DFT results

formula & symmetry & case & functional & remark & mean atomic volume [Å³ per atom] & experiment \\
\hline
ordered Cd$_{0.8}$Hg$_{0.2}$O & #87 & - & MACE-MPA-0 (machine-learned potential) & - & 13.9 & - \\
CsCl-type AlRu & - & - & DFT (r2SCAN) & - & 13.3 & volume 13.39 Å³/atom (diffraction) \\
MgCu$_{2}$SnTe$_{4}$ & #121 & - & DFT-PBEsol & - & 29.4 & - \\
Mg$_{5}$PdAl & #123 & - & rev-vdW-DF2 & - & 21.0 & - \\
ordered Hg$_{0.8}$Zn$_{0.2}$S & #119 & +1% uniaxial strain along [100] & DFT (r2SCAN) & - & 24.7 & - \\
Hf$_{3}$TiCN$_{3}$ & #156 & - & DFT (r2SCAN) & - & 11.3 & - \\
CaNiC$_{2}$ & #38 & - & PET-OMAD-S (machine-learned potential) & - & 12.3 & - \\
greenockite (CdS) & - & -0.75% uniaxial strain along [1-100] & DFT (LDA) & - & 24.0 & unstrained CdS (P63mc): volume 25.12 Å³/atom (diffraction) \\
hcp Al & P63/mmc & - & DFT (LDA) & - & 16.0 & Al (Fm-3m): volume 16.60 Å³/atom (diffraction) \\
K$_{3}$AlP$_{2}$ & #72 & +0.8% biaxial strain in the (001) plane & DFT-PBEsol & - & 28.7 & unstrained K3AlP2 (P-1): volume 29.67 Å³/atom (diffraction) \\
Na$_{2}$TiTeO$_{6}$ & #146 & - & DFT (r2SCAN) & - & 12.4 & - \\
Y$_{2}$NiZnSi$_{2}$ & #25 & - & PET-OMat-S (machine-learned potential) & - & 19.0 & - \\
La6Tl4AlGa & C2/m & - & DFT-PBEsol & doubtful: it relaxed to a cell whose proportions differ from the given one's by over 8% & 28.8 & - \\
NiAl$_{4}$ & #166 & - & DFT-PBEsol & - & 14.6 & - \\
tetradymite (Bi$_{2}$Te$_{2}$S) & #166 & -2% uniaxial strain along [11-20] & rVV10 & - & 32.6 & unstrained Bi2Te2S (R-3m): volume 32.29 Å³/atom (diffraction) \\
Ba$_{2}$Sr$_{2}$ZnCd & #38 & - & vdW-DF-C09 & - & 36.3 & - \\